DFT results

TiVCo6N2 (titanium vanadium cobalt nitride) (No. 225) by WC => magnetization M 0.72 Bohr magnetons per atom
CaB6 (Pm-3m), neutral B vacancy, 56-atom cell by DFT (r2SCAN) => average outward displacement of the defect's nearest neighbors 0.017 angstrom, maximum change in position of a host atom 0.069 angstrom
rutile GeO2 (P42/mnm), (110) surface, 9.4 Å film by rigid-ion Morse (force field) => surface energy 1.97 J m-2
Au (Fm-3m), (111) surface, 11.8 Å film by PBEsol+D3(BJ) => mean density of states in a window of roughly ±0.2 eV centred on E_F 0.306 states/eV per atom
MoWSTe3 (No. 156), neutral tellurium-site vacancy (site 1 of 3), pure-element reservoirs, 24-atom supercell by DFT-PBE (remark: doubtful: it includes the strain energy of another functional's geometry) => formation energy E_f 1.93 eV
ZrGeSi4N8 (F-43m) by GFN1-xTB (tight binding) (remark: doubtful) => harmonic average of the effective mass of holes over crystal directions 3.614 m_0
BiBa2SbO4Cl2 (No. 38), neutral chlorine-site vacancy (4-fold site), supercell size: 30 atoms by DFT (r2SCAN) => average outward displacement of the defect's nearest neighbors -0.005 angstrom, maximum change in position of a host atom 0.089 angstrom
intermetallic NiMg (No. 221), (110) slab, d_slab = 12.8 Å by DFT (LDA) => mean density of states in a window of roughly ±0.2 eV centred on E_F 0.530 states/eV per atom
GaInSSe (No. 187), substitutional lead on the gallium site, 12.5% Pb doping by HSEsol (remark: doubtful) => total spin magnetic moment of the cell 0.000 μB, largest on-site spin moment 0.000 μB
CoNiGeSi (Pmn21), (010) surface, 16.0 Å film by DFT-PBEsol => mean density of states in a window of roughly ±0.2 eV centred on E_F 0.674 states/eV per atom
Ga3TeSe2, nanosheet by DFT (r2SCAN) (remark: doubtful: it includes the strain energy of another functional's geometry) => ΔH_f -0.59 eV per atom
Cu by DFT-PBE => mean density of states in a window of roughly ±0.4 eV centred on E_F 0.285 states/eV per atom
Cu4Al3 (C2/m) by PET-OMAD-S (machine-learned potential) (remark: without LO-TO splitting) => highest optical phonon frequency at Γ 330 cm^-1
PtSnSSe3 (No. 156), substitutional phosphorus on the selenium site (site 1 of 3), 1 in every 12 substituted by PBE+D3(BJ) => energy of substitution 0.55 eV
anatase TiO2 (No. 141) by hybrid DFT (HSE06) => calculated direct band gap 4.008 eV [experiment: smallest direct gap 3.98 eV (anatase, experiment quoted from earlier work)]
WMoCuLi2O8 (No. 1) by DFT (r2SCAN) => largest on-site spin moment 0.680 μB
rhombohedral WS2, nanosheet, N = 5 layers by hybrid DFT (HSE06) (remark: doubtful) => ionisation energy 5.18 eV [experiment: WS2 (R3m): ionisation energy 5.74 eV (film, 1 layer)]
GeSi3C3Sn (P3m1), Sb substituting for Ge, 1 in 4 by DFT (LDA) (remark: doubtful: it includes the strain energy of another functional's geometry) => energy of substitution 0.98 eV
CdMnO2 (cadmium manganese oxide) (No. 12), neutral cadmium-site vacancy, supercell size: 32 atoms by DFT-PBE => average outward displacement of the defect's nearest neighbors 0.265 angstrom, maximum change in position of a host atom 0.356 angstrom
InGa2Al3P6 (indium gallium aluminum phosphide) (No. 157) by WC => average electron effective mass 0.30 m_0
CdCuAl4O8 (cadmium copper aluminum oxide) (No. 216) by DFT-PBE => crystal density 4.722 g/cc, mean nearest-neighbour distance 1.956 angstrom, unit-cell edge length a 8.337 angstrom, average nearest-neighbor distance around Cu (CN = 4) 2.027 angstrom, average nearest-neighbor distance around Cd (CN = 4) 2.097 angstrom
B6N3AsP2 (No. 157) by MACE-MPA-0 (machine-learned potential) => bulk modulus 200 GPa
TaNbC (tantalum niobium carbide) (No. 156), (11-20) slab, d_slab = 6.2 Å by PET-MAD-S 1.6 (machine-learned potential) => surface energy 3.58 J m-2
cassiterite (SnO2), neutral hydrogen interstitial defect, supercell size: 24 atoms by DFT-PBEsol => maximum change in position of a host atom 0.378 angstrom
HfTiO4 (hafnium titanium oxide) (No. 12), (100) slab, d_slab = 18.1 Å by DFT (r2SCAN) => ionisation energy 7.43 eV
MoSeTe (P-3m1), sheet, 3 layers by DFT (LDA) (remark: doubtful) => CBM depth below vacuum 4.64 eV
Bi2Te3 (bismuth telluride) (No. 166), nanosheet, N = 3 layers by DFT-PBE => calculated band-gap energy 0.47 eV [experiment: Bi2Te3 (rhombohedral tetradymite, R-3m): band gap 0.14 eV (film, 10 layers, 300 K, ARPES)]
Th2S3-type Ti2O3 (No. 62), (001) slab, d_slab = 8.2 Å by DFT-PBEsol (remark: doubtful: it includes the strain energy of another functional's geometry) => surface energy 2.00 J m-2
SrHfTa2O8 (strontium hafnium tantalum oxide) (No. 8) by DFT-PBEsol => volume per atom 13.5 Å³/atom
WNbS2Te2 (No. 156) by PBE+D3(BJ) => unit-cell edge length a 3.393 angstrom, c-axis lattice parameter 12.90 angstrom
SnGeSSe (R3m), neutral Se-on-Sn antisite, 28-atom cell by DFT-PBEsol => average outward displacement of the defect's nearest neighbors 0.185 angstrom, maximum change in position of a host atom 0.593 angstrom
ε-CoSi, (001) slab, d_slab = 8.8 Å by DFT (LDA) => surface energy 2.36 J m-2